- La₂GaAlO₆ (R-3, rhombohedral): MACE-MPA-0 (machine-learned potential) (remark: without LO-TO splitting) highest Γ-point phonon frequency 688 1/cm
- Rh₅B₄ (P6₃/mmc, hexagonal), -1.2% biaxial strain in the (10-10) plane: PET-MAD-S 1.6 (machine-learned potential) average volume per atom 11 Å^3/atom [measured: unstrained Rh5B4 (P63/mmc): volume 10.72 Å³/atom (diffraction)]
- Be (Im-3m, cubic): DFT-PBEsol near-Fermi-level density of states (DOS, window half-width ≈ 0.2 eV) 0.109 states/eV per atom, ΔE vs. HCP 98.14 meV/atom
- ScBi₂FeO₆ (R3, rhombohedral), -0.75% uniaxial strain along [0001]: PET-OMat-S (machine-learned potential) (remark: not the ground state) average volume per atom 13 Å^3/atom
- zinc blende Si₀.₅Ge₀.₅, +3.38% shear strain between [110] and [001]: GFN1-xTB (tight binding) E_strain 4.070 meV/atom, shear stress τ 1.641 GPa
- Ge₃S₂Se (I4/mmm, tetragonal): PET-OMat-S (machine-learned potential) lowest ω_opt(Γ) (< 0 if imaginary) -128.7 1/cm
- MoSiC₂ (R3m, rhombohedral): optB88-vdW (remark: doubtful: it includes the strain energy of another functional's geometry) formation energy per atom 0.2 eV/atom
- SnPtS₄ (P2/m, monoclinic): GW (G0W0@PBE) computed VBM–CBM gap 1.5 eV
- VTaSi4 (C2/m): DFT-r2SCAN average volume per atom 14 Å^3/atom
- WMoTe4 (Pmma): optB88-vdW bulk modulus B 38 GPa
- HfZr6TiN8 (P2/m): SevenNet-l3i5 (machine-learned potential) (remark: without LO-TO splitting) highest Γ-point phonon frequency 528 1/cm
- MnCo₃PbGe₃ (R3, rhombohedral), on the lattice of MnCo3PbSi3: DFT-PBEsol total magnetic moment per atom 0.3 μB per atom
- TiNbAlC (P63mc): PET-MAD-S 1.6 (machine-learned potential) formation energy per atom -0.7 eV/atom
- PbGeC₂ (P3m1, trigonal): DFT-PBEsol C44 72.56 GPa, ν (Hill average) 0.224, aggregate compressional wave velocity VP 5.413 km/s, shear sound speed (polycrystalline) 3.228 km/s, Debye characteristic temperature from elastic data 432.0 K
- SrNbO₂Se (P4/mmm, tetragonal): DFT (LDA) near-Fermi-level density of states (DOS, window half-width ≈ 0.2 eV) 0.302 states/eV per atom, shear modulus (VRH average) 59.63 GPa, Young's modulus E in the Hill approximation 155.9 GPa, C11 334.2 GPa, C12 129.5 GPa, C13 30.97 GPa
- TiWO₅ (Amm2, orthorhombic): DFT-PBEsol ρ_calc 5.715 g cm⁻³, average nearest-neighbor distance 1.883 Å, lattice constant a 3.760 Å, b lattice parameter 3.801 Å, c lattice constant 12.67 Å, ⟨d⟩ from the Ti site to its 5 NNs 1.933 Å